Simulation summary

We ran PET-OMAD-S (machine-learned potential) on tetragonal Sc4Hf2TlIn [P4/mmm] (+0.75% equibiaxial strain in (001)) and found that its volume is 22.3 Å³ per atom. We ran PBEsol+D3(BJ) on tetragonal AsGaO2S [P4mm] and found that its formation energy is -1.08 eV per atom. When tetragonal TaPdNi2 [P4/mmm] is calculated with PBEsol (remark: without LO-TO splitting), the highest zone-center phonon frequency is 247 cm⁻¹. We ran RPA@r2SCAN on tetragonal ScB4N5 [I-4] (remark: doubtful: it includes the strain energy of another functional's geometry) and found that its formation energy is -0.98 eV per atom. We ran PBEsol on rhombohedral CsCdAs3O6 [R3] and found that its calculated band gap is 2.49 eV. Experiment gives NaHSe (II, R-3m) a formation enthalpy of -0.402 eV/atom. We ran PET-MAD-S 1.6 (machine-learned potential) on NaHSe [P21/m] and found that its formation energy is -0.69 eV per atom. In the lab, unstrained ScAuAl (P-62c) shows a = 7.229, c = 7.242 Å (single crystal, 295 K, single-crystal X-ray diffraction). When hexagonal ScAuAl [P-62c] (-0.8% equibiaxial strain in (10-10)) is calculated with PBEsol (remark: doubtful: the k-mesh, or the interpolation on it, may be too coarse), the lattice constant c is 7.377 Å, the shortest distance from Sc to its first shell of neighbours is 2.813 Å and the longest distance from Sc to its first shell of neighbours is 3.173 Å. When orthorhombic CaSn2Te3 [Immm] is calculated with PBEsol, the formation energy is -0.72 eV per atom.